Formula  Space group  Case  Functional  Remark  Result  experiment
B11 TiAg  P4/nmm, #129  biaxially strained by +0.8% in the (110) plane  EAM (force field)  -  elastic strain energy 0.530 meV per atom; average in-plane stress (tensile positive) 0.489 GPa  -
cubic PtNiSi  F-43m, #216  -  revPBE  -  density of states within about 0.2 eV of the Fermi energy 0.514 states/eV per atom; mean magnitude of the group velocity on the Fermi surface 5.584 10⁵ m/s  -
tetragonal RbH8InN4  P4/n, #85  -  GGA-PBEsol  doubtful  orientationally averaged effective hole mass (harmonic average) 3.140 m0  -
monoclinic LuYNi4Si4  C2/m, #12  biaxially strained by +1.5% in the (001) plane  WC  -  calculated VBM–CBM gap 0.00 eV  -
As4Se3S3  -  ultrathin sheet, +2% uniaxial strain along the shortest lattice vector, other dimensions fixed  GGA-PBE  doubtful  orientationally averaged effective hole mass (harmonic average) 1.382 m0  -
tetragonal KMnP  P4/nmm, #129  under 8 GPa pressure  DFT-LDA  not the ground state  magnetic moment per atom 0.39 μB/atom  -
MgIn2HfO6  P-3m1  +2.25% uniaxial strain along [11-20]  GGA-PBEsol  -  cell volume per atom 12.7 Å³ per atom  -
hexagonal Nb2VN3  P-6m2, #187  -  r2SCAN meta-GGA  -  enthalpy of formation -1.32 eV per atom  -
monoclinic HfZrNb2O8  Pm, #6  -  GGA-PBE  -  D_calc 6.451 g/cm³; ⟨d_NN⟩ 2.056 Å; unit-cell edge length a 4.906 Å; lattice parameter b 3.131 Å; c-axis length 9.777 Å; ∠(a, c) of the conventional cell 90.05 °  -
monoclinic Sn3Si4C5Ge2  Cm, #8  -  GGA-PBEsol  -  cell volume per atom 15.1 Å³ per atom  -
hexagonal MoRu  P-6m2, #187  under 5 GPa pressure  DFT-LDA  -  density of states within about 0.2 eV of the Fermi energy 0.889 states/eV per atom; mean magnitude of the group velocity on the Fermi surface 5.147 10⁵ m/s  -
sphalerite zinc telluride  -  -  GGA-PBEsol  -  cell volume per atom 28.0 Å³ per atom  volume = 28.22 Å³/atom (diffraction)
cubic Sn3PbTe4  Pm-3m, #221  -  GGA-PBE  -  unit-cell edge length a 6.453 Å; D_calc 6.635 g/cm³; ⟨d_NN⟩ 3.227 Å  -
trigonal Cd3HgS4  P3m1, #156  uniaxially strained by -2% along [11-20]  PBE0@PBE  -  calculated VBM–CBM gap 2.13 eV  -
cubic Ru5Ni3  Im-3m, #229  -  GGA-PBEsol  -  density of states within about 0.2 eV of the Fermi energy 1.314 states/eV per atom; degree of spin polarisation around E_F 20.10 %; maximum local spin moment 0.429 Bohr magnetons  -
orthorhombic NiSi (nickel monosilicide)  Pnma, #62  using the TiSi cell parameters  RPBE  -  density of states within about 0.4 eV of the Fermi energy 0.610 states/eV per atom  -
trigonal SnZn3O4  P3m1, #156  under 2 GPa pressure  GGA-PBEsol  -  cell volume per atom 13.0 Å³ per atom  -
hexagonal Ta2Nb3N5  P-6m2, #187  -  GGA-PBE  -  lowest optical-branch frequency at the BZ center (negative for an imaginary mode) 89.16 cm-1  -
rhombohedral Li2NbBiO6  R3, #146  -  SevenNet-0 (machine-learned potential)  -  cell volume per atom 12.4 Å³ per atom  -
L11 NiCu  R-3m  at 1.5 GPa  AM05  -  density of states within about 0.2 eV of the Fermi energy 0.842 states/eV per atom; mean magnitude of the group velocity on the Fermi surface 3.500 10⁵ m/s  -
orthorhombic In3Al3AsSb5  Pmm2, #25  -  HSE06@PBE  -  calculated E_g (direct) 0.930 eV  -
B11 TiCu  -  under 15 GPa pressure  r2SCAN meta-GGA  -  density of states within about 0.2 eV of the Fermi energy 0.517 states/eV per atom; mean magnitude of the group velocity on the Fermi surface 4.294 10⁵ m/s  -
cubic Mg3Al  Pm-3m, #221  -  AM05  -  density of states within about 0.2 eV of the Fermi energy 0.406 states/eV per atom; mean magnitude of the group velocity on the Fermi surface 10.08 10⁵ m/s  -
orthorhombic BaSrHfSnO6  Pmmm, #47  uniaxially strained by -1.6% along [010]  r2SCAN meta-GGA  -  unit-cell edge length a 4.146 Å; lattice parameter b 5.718 Å; c-axis length 5.856 Å; D_calc 7.393 g/cm³; ⟨d_NN⟩ 2.211 Å; shortest O–X distance (X in the first shell) 2.038 Å  -
GeSi2  Cm  -  PET-MAD-S 1.6 (machine-learned potential)  -  cell volume per atom 21.0 Å³ per atom  -
orthorhombic ZnGeCSe  I212121, #24  -  SevenNet-l3i5 (machine-learned potential)  -  Voigt–Reuss–Hill shear modulus 38.62 GPa; Young's modulus E in the Hill approximation 100.0 GPa  -
simple cubic bismuth  -  -  MACE-MPA-0 (machine-learned potential)  -  bulk elastic modulus 41 GPa  Bi (I, R-3m): bulk modulus = 31.5 GPa
AgCl  Pm-3m  -  PBE0@PBE  -  calculated VBM–CBM gap 2.68 eV  AgCl (Fm-3m): band gap = 3.25 eV (4.2 K, optical absorption)
La2PbSnO6  R-3  -  PBE+U  -  Debye temperature from elastic constants 311.9 K  -
orthorhombic CrSBr (chromium sulfide bromide)  Pmmn, #59  ferromagnetic configuration  LDA (VWN)  -  magnetic moment per atom 1.00 μB/atom  CrSBr (orthorhombic layered van der Waals, Pmmn): saturation moment per atom = 0.9167 μB (single crystal, in a saturating field, magnetization)
orthorhombic Fe3Ni2  Immm, #71  -  WC  doubtful: it includes the strain energy of another functional's geometry  enthalpy of formation 0.03 eV per atom  -
orthorhombic BaSrZr2O6  Amm2, #38  uniaxially strained by +2.4% along [001]  GGA-PBEsol  -  calculated VBM–CBM gap 3.21 eV  -